Computed values

We ran HSEsol on Rb2SnBr2I2 [I4/mmm] and found that its computed minimum direct band gap is 1.477 eV and its directional harmonic mean hole mass ⟨1/mh*⟩⁻¹ is 0.161 m0.
We ran DFT-LDA on Ba2Ga2O5 [Imma] and found that its electron effective mass is 0.19 m0.
When C4S6 [P21/c] is calculated with r2SCAN+D3(BJ) (remark: doubtful), the electron effective mass is 1.49 m0.
We ran DFT-LDA on KHBr2 [I4/mcm] and found that its computed E_gap is 4.05 eV.
We ran HSE on CuCd2GaS4 [Pmn21] and found that its strong-absorption onset (α = 10 μm⁻¹) is 3.424 eV, its optical reflectivity at a wavelength of 589 nm is 20.22 %, its optical constant n at 589 nm is 2.634, its optical constant n at 193 nm is 2.745 and its k at 193 nm is 1.567.
We ran SevenNet-0+D3(BJ) (machine-learned potential) on Cd4Sn4PNAs6 [P1] (remark: without LO-TO splitting) and found that its highest phonon wavenumber at q = 0 (without LO–TO splitting) is 376 cm⁻¹.
When Zr2Ti2MoC4 [Cm] is calculated with r²SCAN, the length of lattice vector a is 9.924 Å, the b lattice parameter is 4.585 Å, the unit-cell parameter c is 7.007 Å, the crystallographic density Dx is 6.206 g/cm3, the average distance from each atom to its closest neighbor is 2.122 Å and the β (conventional cell) is 134.9 °.
When Ti3Mo4 [I4/mmm] is calculated with MACE-MPA-0 (machine-learned potential), the mean atomic volume is 16.1 Å³ per atom.
We ran DFT-LDA on HfV6P4 [P-6m2] (remark: doubtful: it includes the strain energy of another functional's geometry) and found that its enthalpy of formation is -0.92 eV atom⁻¹.
We ran GGA-PBEsol on SrTiO3 [R3m] and found that its mean atomic volume is 11.8 Å³ per atom. Experimentally, SrTiO3 (Pm-3m) has a volume of 11.91 Å³/atom (diffraction).
We ran HSEsol on NbWRu2Rh2 [Imm2] (remark: doubtful: this method may have relaxed the cell to another structure than the given one) and found that its density of electronic states g(E) within roughly 0.2 eV on either side of the Fermi level is 0.793 states/eV per atom.
We ran GGA-PBEsol on elpasolite Cs2ScAgBr6 and found that its enthalpy of formation is -1.66 eV atom⁻¹.
When Ti2Fe3Al [P4/mmm] is calculated with r²SCAN, the mean atomic volume is 12.3 Å³ per atom.
We ran HSE on BaCdSeTe [R3m] (with the lattice vectors of BaSrSeTe) and found that its average distance from each atom to its closest neighbor is 3.106 Å and its avg. NN distance at the Cd site (6 neighbors) is 3.188 Å.
When La2NiZrO6 [R-3] is calculated with HSE (remark: not the ground state), the magnetic moment per atom is 0.20 μB per atom.
We ran TASK on CdWN2 [P63/mmc] (with the lattice vectors of ZnWN2) and found that its computed minimum direct band gap is 1.885 eV.
We ran BEEF-vdW on Pd3Cu3Ga2 [Pmmm] and found that its mean atomic volume is 14.2 Å³ per atom.
When AgCuBi2O2Se2 [P-4m2] is calculated with r²SCAN, the directional harmonic mean hole mass ⟨1/mh*⟩⁻¹ is 0.517 m0.
When Nb2O5 [P-1] (at 16 GPa) is calculated with QSGW, the computed minimum direct band gap is 4.333 eV. In experiments on Nb2O5 (orthorhombic, Pbam) at ambient pressure, the band gap is 3.5 eV.
We ran r²SCAN on ScI3 [P63/m] and found that its mean atomic volume is 45.5 Å³ per atom.
We ran HSE on AgCo4Ni3 [P3m1] (ε_biax = -2.25% in the (0001) plane, all other strains zero) (remark: doubtful: the run may have ended in a false, metastable or unconverged electronic or spin state) and found that its magnetic moment per atom is 1.29 μB per atom.
When WPdSi [Pnma] is calculated with HSE, the computed E_gap is 0.00 eV.
We ran r2SCAN+rVV10 on C7H6N4S [P-1] and found that its enthalpy of formation is 0.09 eV atom⁻¹.
When C10O10Tc2 [C2/c] is calculated with vdW-DF2 (remark: doubtful), the directional harmonic mean hole mass ⟨1/mh*⟩⁻¹ is 4.648 m0.